We ran r2SCAN with spin–orbit coupling on hexagonal BCl₃ (space group P6₃/m) and found that its spin-orbit-induced spin splitting in the valence band is 0.00 meV, its coefficient α of the SOC-induced valence-band spin splitting is 0.00 eV Å, its SOC-induced conduction-band spin splitting is 0.00 meV and its linear spin-splitting coefficient of the conduction band is 0.00 eV Å.
When cubic K₂LiAlF₆ is calculated with r2SCAN, the average QTAIM atomic volume of K is 16.4 Å^3, the average QTAIM atomic volume of Li is 3.2 Å^3, the average QTAIM atomic volume of Al is 3.0 Å^3 and the average QTAIM atomic volume of F is 13.4 Å^3.
We ran r2SCAN+rVV10 on orthorhombic Sr₂SnGeTe₅ (space group Cmc2₁) and found that its average QTAIM atomic volume of Sr is 20.7 Å^3, its average QTAIM atomic volume of Sn is 24.4 Å^3, its average QTAIM atomic volume of Ge is 20.6 Å^3 and its average QTAIM atomic volume of Te is 42.5 Å^3.
We ran r2SCAN on BaLa2Ag2In2 (space group R-3m) and found that its formation energy is -0.4 eV per atom.
When hexagonal Mg₃PtIn₃Ge₂ (space group P6̄2m) is calculated with r2SCAN, the R at λ = 450 nm is 62 %, the R at λ = 550 nm is 59 %, the R at λ = 633 nm is 65 % and the R at λ = 650 nm is 65 %.
We ran r2SCAN on cubic FeCo (space group Fd3̄m) and found that its d ln M/d ln V is 0.39 and its incompressibility K is 201 GPa. Measurements on FeCo (Pm-3m) find a bulk modulus of 188 GPa (300 K).
We ran r2SCAN+rVV10 on monoclinic Sr₃CaPt (space group C2/c) and found that its N(EF) is 0.55 per eV per atom.
When Hf2TaNb5 (space group I4/mmm) is calculated with r2SCAN, the average volume per atom is 19 Å3/atom.
We ran r2SCAN on BaMgGe (space group P4/nmm) and found that its color coordinate L* is 76, its color coordinate a* is -1, its b* is 3 and its chroma in the CIE L*a*b* colour space is 4.
We ran r2SCAN+rVV10 on Ba2LaGaSe5 (space group P-1) and found that its Pugh's ratio B/G is 1.87, its longitudinal speed of sound is 3.41 km s⁻¹, its transverse speed of sound is 1.91 km s⁻¹, its vm is 2.12 km s⁻¹, its Debye temp. is 202 K and its minimum lattice thermal conductivity κ_min is 0.41 W m⁻¹ K⁻¹.
We ran r2SCAN on La2ZrPt3Si4 (space group P-4m2) and found that its average QTAIM atomic volume of La is 20.8 Å^3, its average QTAIM atomic volume of Zr is 14.8 Å^3, its average QTAIM atomic volume of Pt is 24.9 Å^3 and its average QTAIM atomic volume of Si is 15.5 Å^3.
When TiNiCu (space group I4mm) is calculated with r2SCAN, the average volume per atom is 13 Å3/atom.